DFT (PBEsol) run on InScCu2O2Te2 in P4mm, #99, pressurized to 15 GPa (remark: without LO-TO splitting) finished: highest optical phonon frequency at Γ = 565 1/cm
r2SCAN meta-GGA run on HP-Bi2O3 in P31c, +0.8% biaxial strain in the (10-10) plane finished: volume per atom = 16 A^3/atom; vs lab value: unstrained Bi2O3 (P-421c): volume 16.91 Å³/atom (diffraction)
r2SCAN meta-GGA run on zinc metaborate in C2/c, #15 (remark: without LO-TO splitting) finished: highest optical phonon frequency at Γ = 1135 1/cm
DFT (PBEsol) run on Mn2CoZn in P4mm, #99, +1.5% isotropic strain within the (100) plane (remark: doubtful) finished: density of states within about 0.2 eV of the Fermi energy = 0.929 states/eV per atom, average electron speed at the Fermi level = 1.489 10⁵ m/s, spin polarization near the Fermi level = 62.36 %, highest spin magnetic moment among all atomic sites = 2.265 μB, energy relative to the unstrained structure = 2.781 meV per atom, half-trace of the in-plane stress tensor (compression negative) = 2.551 GPa
r2SCAN meta-GGA run on Co2MnNiB2 in Fmm2, #42, +1.5% [001]/[100] shear strain finished: lowest zone-center optical phonon frequency (negative if imaginary) = 143.9 1/cm
HSE06 hybrid DFT run on MoSi2-type Au2Al in I4/mmm, +3% biaxial strain in the (110) plane finished: density of states within about 0.2 eV of the Fermi energy = 0.196 states/eV per atom, average electron speed at the Fermi level = 13.43 10⁵ m/s, half-trace of the in-plane stress tensor (compression negative) = 3.432 GPa
r2SCAN-L run on PtAlSn in F-43m, #216 (remark: doubtful) finished: density of states within about 0.4 eV of the Fermi energy = 0.380 states/eV per atom
PET-MAD-S 1.6 (machine-learned potential) run on LaAgSb2 in P4/nmm (remark: without LO-TO splitting) finished: highest optical phonon frequency at Γ = 136 1/cm; vs lab value: highest zone-centre phonon 151 cm⁻¹ (single crystal, 295 K, Raman)
r2SCAN meta-GGA run on CsRb3AuBr3 in Amm2 finished: average distance from Rb to its 6 nearest neighbors = 3.494 Å
r2SCAN meta-GGA run on AcLu3O6 in Cm finished: mean high-frequency relative permittivity = 4.226, n∞ (orientational average) = 2.056
optB88-vdW run on ordered LaHf0.5Zr0.5Ge in Immm, #71 finished: E_form = -0.6 eV atom⁻¹
DFT (PBEsol) run on Zr2FeZn in P4/mmm, #123 finished: E_form = -0.2 eV atom⁻¹
MS2 run on InAl2PAs2 in I-4m2, #119, pressurized to 2 GPa finished: volume per atom = 23 A^3/atom
optB88-vdW run on ordered InAs0.5Sb0.5 in I-42d, #122 finished: volume per atom = 33 A^3/atom
r2SCAN meta-GGA run on Cu3In in Pm-3m, #221, fixed Cu3Al cell finished: average distance from each atom to its closest neighbor = 2.576 Å, In-site bond length averaged over the 12 nearest neighbours = 2.576 Å
r2SCAN+D3(BJ) run on In5GaSe3S3 in P3m1, #156, +0.75% isotropic strain within the (0001) plane finished: a-axis lattice constant = 3.929 Å, unit-cell edge length c = 24.55 Å, mass per unit volume = 4.943 g cm⁻³, average distance from each atom to its closest neighbor = 2.560 Å, shortest In nearest-neighbour distance = 2.534 Å, longest In–X distance (X = first-shell neighbor) = 2.793 Å
HSE06 hybrid DFT run on TiAg2 in P4/nmm, #129 finished: lowest zone-center optical phonon frequency (negative if imaginary) = 57.49 1/cm
HSE06 hybrid DFT run on AsP3 in R3, #146 finished: calculated band-gap energy = 1.8 eV
DFT (PBEsol) run on CsLuGaF7 in Amm2 finished: electron effective mass = 0.60 m_e
PBEsol+U run on LiVSe3 in Cm, #8 (remark: doubtful) finished: electron effective mass = 1.52 m_e
r2SCAN meta-GGA run on ZrCu5Ga in P4/mmm finished: density of states within about 0.2 eV of the Fermi energy = 0.376 states/eV per atom
DFT (PBEsol) run on Cs2Li2TiTe4 in C222 finished: lowest zone-center optical phonon frequency (negative if imaginary) = 25.73 1/cm
r2SCAN meta-GGA run on CdPbSb2 in I-42d, #122, fixed CdSnSb2 cell finished: density of states within about 0.2 eV of the Fermi energy = 0.061 states/eV per atom
PET-OMat-S (machine-learned potential) run on Co4Pd in Immm, #71 finished: volume per atom = 12 A^3/atom